First-principles data

[AM05] cubic NbCoSi (#216): lowest q = 0 optical phonon frequency ν_opt (minus sign if imaginary) = 291.4 cm⁻¹
[optB86b-vdW] orthorhombic MnPSe (#31) (remark: doubtful: the gap is so narrow that the bands may be crossed or inverted): calculated smallest valence-to-conduction band gap at the same k-point = 0.146 eV
[AM05] tetragonal NiCu₄ (#87), biaxially strained by +2.4% in the (001) plane: D(E) averaged from about 0.2 eV below to about 0.2 eV above EF = 0.431 states/eV per atom, E_strain = 5.389 meV per atom, direction-averaged in-plane stress σip (positive for tension) = 3.020 GPa
[TASK] MgZnCdSnSe4 (I-4): calculated smallest valence-to-conduction band gap at the same k-point = 2.625 eV
[DD-r2SCANH] CsRb2InBr4 (P2/m): calculated band-gap energy = 5.43 eV
[r²SCAN] hexagonal La₂O₃ (#164), under uniaxial strain of +1% in the [1-100] direction: E_strain = 0.422 meV per atom, uniaxial stress σ (positive in tension) = 0.879 GPa
[GGA-PBEsol] tetragonal Cs₂CaCdP₂ (#115): hole conductivity effective mass (directional harmonic mean) = 0.906 m0, modulus of rigidity (Hill average) = 15.79 GPa, E_Hill = 39.10 GPa, elastic tensor component C11 = 55.97 GPa, elastic tensor component C12 = 15.13 GPa
[PBEsol+D3] NaLiSeO4 (I-4): volume = 14.8 Å3/atom
[GGA-PBEsol] monoclinic ordered Pb₂PI₀.₅Br₀.₅ (#10): ΔEf = -0.36 eV atom⁻¹
[HSE] rhombohedral La₂NCl (#166): bulk modulus B = 72 GPa
[r²SCAN] rhombohedral Mg₂In₂O₅ (#160), under uniaxial strain of +3% in the [0001] direction: εs = 13.2
[GGA-PBEsol] monoclinic Be₃ZnSeTe₃ (#6): ΔEf = -0.42 eV atom⁻¹
[r²SCAN] L12 Fe₃Pt (#221), +3% equibiaxial strain in (111), other strain components zero (remark: without LO-TO splitting): top zone-centre optical mode = 250 cm⁻¹
[r2SCAN+SOC] rhombohedral V₂IrC (#160) (remark: doubtful: it includes the strain energy of another functional's geometry): ΔEf = -0.63 eV atom⁻¹
[vdW-DF2] cubic CsLiSO₄ (#216): ΔEf = -2.03 eV atom⁻¹
[PET-OMAD-S (machine-learned potential)] Ba2ZrSnO6 (Fm-3m): longitudinal wave velocity of the polycrystalline aggregate = 6.345 km/s, S-wave velocity of the polycrystalline material = 3.650 km/s, Debye temperature ΘD from the average sound velocity = 497.1 K
[HSE] tetragonal ordered Sn₀.₂₅Si₀.₂₅Ge₀.₅ (#115), biaxially strained by -2.25% in the (001) plane: calculated band-gap energy = 0.63 eV
[vdW-DF-cx] tetragonal ordered TaTiGe₀.₅Si₀.₅ (#99): ΔEf = -0.53 eV atom⁻¹
[optB86b-vdW] monoclinic Ba₃IrO₆ (#12) (remark: not the ground state; doubtful: it includes the strain energy of another functional's geometry): ΔEf = -2.24 eV atom⁻¹
[PET-OMat-S+D3(BJ) (machine-learned potential)] SiSe2 (C222): volume = 24.1 Å3/atom [experiment: SiSe2 (Ibam): volume 28.25 Å³/atom (diffraction)]
[r2SCAN+D3(BJ)] 1T-HfS₂ (#164), biaxially strained by +1.5% in the (0001) plane: E_strain = 5.220 meV per atom, direction-averaged in-plane stress σip (positive for tension) = 2.570 GPa
[WC] cubic Cu₂Ge (#225): lowest q = 0 optical phonon frequency ν_opt (minus sign if imaginary) = 152.0 cm⁻¹
[PET-MAD-S 1.6 (machine-learned potential)] hexagonal HfPt₂Ga (#194), in the unit cell of TiPt₂Ga (remark: without LO-TO splitting): top zone-centre optical mode = 242 cm⁻¹
[PET-MAD-S 1.6 (machine-learned potential)] AlBAs2 (P-4m2), +0.75% biaxial strain in the (001) plane: E_strain = 1.151 meV per atom, direction-averaged in-plane stress σip (positive for tension) = 1.340 GPa
[HSE] rhombohedral BeZnTe₂ (#160), biaxially strained by +3% in the (0001) plane: calculated band-gap energy = 2.64 eV
[GGA-PBEsol] rhombohedral LiLu₂NbO₆ (#146), in the unit cell of LiSc₂NbO₆ (remark: without LO-TO splitting): top zone-centre optical mode = 745 cm⁻¹
[r²SCAN] tetragonal CaPtN (#131), biaxially strained by +3% in the (110) plane: lattice strain perpendicular to the (110) planes = -2.876 %
[GGA-PBEsol] orthorhombic Ca₂PdIn (#65): volume = 24.0 Å3/atom
[HSE] hexagonal Zr₅Zn (#189), [1-100], [11-20] shear strain component = +2.25%: lowest q = 0 optical phonon frequency ν_opt (minus sign if imaginary) = 64.27 cm⁻¹
[mBJ] trigonal LiHgBiF₆ (#143), under uniaxial strain of +0.5% in the [0001] direction: calculated band-gap energy = 5.21 eV
[GGA-PBEsol] rhombohedral InGaNAs (#160), biaxially strained by -3% in the (0001) plane: E_strain = 16.59 meV per atom, direction-averaged in-plane stress σip (positive for tension) = -4.998 GPa
[GGA-PBEsol] hexagonal CsSrCO₃F (#187), biaxially strained by +1.5% in the (11-20) plane: lowest q = 0 optical phonon frequency ν_opt (minus sign if imaginary) = 82.88 cm⁻¹, mean electronic dielectric constant ε∞ = 2.579, long-wavelength index of refraction (isotropic average) = 1.606